SnSi2Ge3 in I-4m2, -3% biaxial strain in the (001) plane by PBE => lattice constant a 3.970 Å, lattice constant c 17.80 Å, density 4.648 g/cm³, mean distance to the nearest neighbour 2.447 Å, shortest distance from Sn to its first shell of neighbours 2.601 Å, longest distance from Sn to its first shell of neighbours 2.601 Å
Co7Pd3 in P3m1 by PBE => lattice constant a 2.623 Å, lattice constant c 20.84 Å, density 9.784 g/cm³, mean distance to the nearest neighbour 2.510 Å
thortveitite-type Mn2P2O7 in C2/m, +0.5% biaxial strain in the (100) plane by LDA => lattice constant a 6.535 Å, lattice constant b 8.486 Å, lattice constant c 4.536 Å, density 3.845 g/cm³, mean distance to the nearest neighbour 1.638 Å, shortest distance from Mn to its first shell of neighbours 2.087 Å; vs lab value: Mn2P2O7 (C2/m): a = 6.62, b = 8.578, c = 4.538 Å (powder, 296 K, X-ray diffraction, on the paper's own axes); unstrained Mn2P2O7 (C2/m): density = 3.707 g/cm³
NiCu2Zn in P4/mmm, +0.8% biaxial strain in the (001) plane by PBEsol => lattice constant a 3.569 Å, lattice constant c 3.612 Å, density 9.063 g/cm³, mean distance to the nearest neighbour 2.524 Å, shortest distance from Ni to its first shell of neighbours 2.524 Å, longest distance from Ni to its first shell of neighbours 2.539 Å; vs lab value: unstrained NiCu2Zn (P4/mmm): a = 3.635, c = 3.635 Å (diffraction)
InGaAlP3 in P3m1, +3% biaxial strain in the (0001) plane by PBEsol => lattice constant a 4.074 Å, lattice constant c 9.553 Å, density 3.682 g/cm³, mean distance to the nearest neighbour 2.401 Å, shortest distance from P to its first shell of neighbours 2.351 Å, longest distance from P to its first shell of neighbours 2.553 Å
NiSiF6 in P4/mmm by rev-vdW-DF2 => lattice constant a 3.652 Å, lattice constant c 8.812 Å, density 2.837 g/cm³, mean distance to the nearest neighbour 1.740 Å
SnGeSiN4 in Cm by PBEsol => lattice constant a 10.20 Å, lattice constant b 5.939 Å, lattice constant c 5.904 Å, density 6.257 g/cm³, mean distance to the nearest neighbour 1.903 Å, β of the conventional cell 125.1 °
ordered TiGe0.5Si1.5 in C222, +1.2% uniaxial strain along [001] by PBE => lattice constant a 4.864 Å, lattice constant b 8.638 Å, lattice constant c 8.476 Å, density 4.712 g/cm³, mean distance to the nearest neighbour 2.569 Å, shortest distance from Ge to its first shell of neighbours 2.576 Å
cubic perovskite SrTiO3, at 4 GPa by PBEsol => lattice constant a 3.869 Å, density 5.260 g/cm³, mean distance to the nearest neighbour 2.095 Å, shortest distance from Ti to its first shell of neighbours 1.935 Å, longest distance from Ti to its first shell of neighbours 1.935 Å, change in volume -2.040 %; vs lab value: SrTiO3 (Pm-3m) at ambient pressure: density = 5.122 g/cm³ (293 K); SrTiO3 (cubic perovskite, Pm-3m) at ambient pressure: a = 3.903 Å (powder, XRD Rietveld refinement)
ordered Sn0.125Si0.875C in P3m1 by PBEsol => lattice constant a 3.136 Å, lattice constant c 20.64 Å, density 3.887 g/cm³, mean distance to the nearest neighbour 1.896 Å, shortest distance from Si to its first shell of neighbours 1.848 Å, longest distance from Si to its first shell of neighbours 1.915 Å
27R-SiC in R3m, +1.5% uniaxial strain along [1-100] by PBE => lattice constant a 3.127 Å, lattice constant c 68.28 Å, density 3.138 g/cm³, mean distance to the nearest neighbour 1.899 Å, shortest distance from C to its first shell of neighbours 1.899 Å, longest distance from C to its first shell of neighbours 1.912 Å; vs lab value: unstrained SiC (27R, R3m): a = 3.08, c = 68 Å, density = 3.21 g/cm³
Mn4NiZn5 in Cmmm, +3% biaxial strain in the (001) plane by PBEsol => lattice constant a 4.248 Å, lattice constant b 21.20 Å, lattice constant c 2.794 Å, density 7.989 g/cm³, mean distance to the nearest neighbour 2.514 Å, shortest distance from Mn to its first shell of neighbours 2.549 Å
ordered Sc0.75Al0.125In0.125N in P2/m by PBE => lattice constant a 5.528 Å, lattice constant b 3.190 Å, lattice constant c 10.48 Å, density 4.784 g/cm³, mean distance to the nearest neighbour 2.215 Å, β of the conventional cell 100.3 °
TeSiO4 in Cmmm by PBEsol => lattice constant a 6.660 Å, lattice constant b 6.687 Å, lattice constant c 2.951 Å, density 5.551 g/cm³, mean distance to the nearest neighbour 1.866 Å
MgSnZn2O4 in P-42m, at 8 GPa by PBE => lattice constant a 4.767 Å, lattice constant c 4.620 Å, density 5.341 g/cm³, mean distance to the nearest neighbour 2.011 Å, shortest distance from O to its first shell of neighbours 1.973 Å, longest distance from O to its first shell of neighbours 2.215 Å
hexagonal La2O3 in P-3m1, -2% uniaxial strain along [0001] by PBE => lattice constant a 3.958 Å, lattice constant c 6.059 Å, density 6.583 g/cm³, mean distance to the nearest neighbour 2.445 Å, shortest distance from O to its first shell of neighbours 2.375 Å, longest distance from O to its first shell of neighbours 2.728 Å; vs lab value: unstrained La2O3 (P-3m1): density = 6.51 g/cm³ (approximate); unstrained La2O3 (hexagonal, P-3m1): a = 3.937, c = 6.13 Å